Calculated properties

formula & symmetry & case & functional & remark & result & lab value \\
\hline
MgBaSi & P4/nmm & - & r2SCAN & - & incompressibility 37 GPa & - \\
CaSrSn2Se6 & Fm-3m & - & vdW-DF & - & density of states within about 0.2 eV of the Fermi energy 0.517 states/eV per atom & - \\
Fe3Ni2 & Fmmm & - & PBEsol & - & density of states within about 0.2 eV of the Fermi energy 1.052 states/eV per atom; spin polarization around the Fermi energy -15.42 %; largest atomic spin magnetic moment 2.402 Bohr magnetons & Fe0.6Ni0.4 (alloy, Fm-3m): ordered moment = 2.44 μB (polycrystal, for Fe, 298 K, disordered, neutron scattering) \\
CoGa2O4 & Fd-3m & +2% uniaxial strain along [110] & PBEsol & - & net spin moment 0.00 μB per atom & - \\
CoTa₂ & I4/mcm & biaxially strained by +1% in the (001) plane & EAM (force field) & - & volume 15.9 Å^3/atom & unstrained CoTa2 (I4/mcm): volume = 15.49 Å³/atom (diffraction) \\
ordered FeGa₀.₅Al₀.₅ & P4/mmm & - & MACE-MPA-0 (machine-learned potential) & - & incompressibility 126 GPa & - \\
NiPtSi₂ & Pmn2₁ & biaxially strained by +1.6% in the (100) plane & MACE-MPA-0 (machine-learned potential) & - & strain energy Es 3.835 meV atom⁻¹; average in-plane stress (tensile positive) 2.767 GPa & - \\
B4 MgS & - & - & PBEsol & without LO-TO splitting & maximum zone-center phonon frequency (no LO-TO splitting) 339 cm⁻¹ & MgS (Fm-3m): highest zone-centre phonon = 240 cm⁻¹ (infrared spectroscopy) \\
ordered LiBr₀.₅I₀.₅ & R3m & - & PET-OMat-S (machine-learned potential) & - & Hill-averaged shear modulus GH 5.14 GPa; E_VRH 13.91 GPa; elastic tensor component C11 24.60 GPa; elastic tensor component C12 12.02 GPa; elastic tensor component C13 10.18 GPa; elastic tensor component C33 27.21 GPa & - \\
Ga₄CdZnO₈ & F-43m & under 5 GPa & CHGNet 0.3.0 (machine-learned potential) & - & volume 11.1 Å^3/atom & - \\
SnSi7C8 & R3m & - & PBE & doubtful: the gap is so narrow that the bands may be inverted & me* 0.31 m_e & - \\
AlGa₃InN₅ & Cm & +3% uniaxial strain parallel to [100] & PBE & doubtful & directionally averaged hole effective mass (harmonic mean) 0.361 m_e & - \\
B1 ZrN & - & - & rev-vdW-DF2 & - & theoretical bandgap 0.00 eV & band gap = 0 eV (NaCl type, a metal, no gap) \\
YHF₂ & P4/mmm & - & PBE & - & density 2.600 g/cm³; nearest-neighbor distance averaged over all atoms 2.163 Å; lattice parameter a 4.366 Å; c-axis length 4.285 Å; avg. NN distance at the Y site (6 neighbors) 2.170 Å & - \\
Nb₃TaCN₃ & Pmm2 & +1% uniaxial strain parallel to [001] & PBE & - & density of states within about 0.2 eV of the Fermi energy 0.377 states/eV per atom; strain energy Es 1.572 meV atom⁻¹; uniaxial stress (tension positive) 4.391 GPa & - \\
tetragonal HgAg₂I₄ & - & biaxially strained by -1.2% in the (001) plane & PET-OMat-S (machine-learned potential) & - & volume 39.7 Å^3/atom & unstrained HgAg2I4 (I-4): volume = 36.01 Å³/atom (diffraction) \\
1T-HfSe₂ & - & -1.5% strain along the [11-20] axis, no transverse cell relaxation & rev-vdW-DF2 & - & strain energy Es 2.295 meV atom⁻¹; uniaxial stress (tension positive) -2.004 GPa & - \\
VTaO₅ & P2₁/m & under 3 GPa & r2SCAN+rVV10 & doubtful & me* 3.51 m_e & - \\
Cu₃NiAs₂ & P-4m2 & - & WC & - & formation energy -0.01 eV per atom & - \\
CaNa₂NI & P4/mmm & -3% uniaxial strain parallel to [100] & PET-OMat-S (machine-learned potential) & - & strain energy Es 3.230 meV atom⁻¹; uniaxial stress (tension positive) -1.506 GPa & - \\
Sn₃STe₂ & I4/mmm & - & PET-MAD-S 1.6 (machine-learned potential) & - & softest optical mode frequency at q = 0 (negative if unstable) -124.6 cm⁻¹ & - \\
In & P63/mmc & - & r2SCAN & doubtful: it includes the strain energy of another functional's geometry & energy relative to the I-43m phase -0.91 meV atom⁻¹ & - \\
Ni₃CoHf₂Si₄ & C222 & - & PBE & - & volume 13.6 Å^3/atom & - \\
Ba2MgGe2O7 & P-421m & - & PBEsol & - & volume 16.3 Å^3/atom & - \\
zinc-blende AlP & - & - & HSE06 & - & theoretical bandgap 2.36 eV & band gap = 2.45 eV (300 K) \\
Sn₂FeCuO₆ & R3 & - & HSE06 & - & net spin moment 0.50 μB per atom & - \\
SnMg₂GeO₆ & R3 & - & rigid-ion Morse (force field) & - & softest optical mode frequency at q = 0 (negative if unstable) 179.5 cm⁻¹ & - \\
Si & C2/m & +3.6% uniaxial strain parallel to [100] & PBE & - & volume 21.8 Å^3/atom & unstrained Si (Fd-3m): volume = 20.02 Å³/atom (diffraction) \\
Au₂Ag & Cmcm & in the PdAu₂ lattice & PBE & - & nearest-neighbor distance averaged over all atoms 2.873 Å; avg. NN distance at the Ag site (12 neighbors) 2.884 Å & - \\
LaYAl2S6 & R32 & - & SevenNet-l3i5 (machine-learned potential) & - & formation energy -1.48 eV per atom & - \\
MoTiN & Pmn21 & - & PBEsol & - & formation energy -1.19 eV per atom & - \\
Ge3Si & P3m1 & -0.5% uniaxial strain along [0001] & PET-MAD-S 1.6 (machine-learned potential) & - & strain energy Es 0.255 meV atom⁻¹; uniaxial stress (tension positive) -0.751 GPa & - \\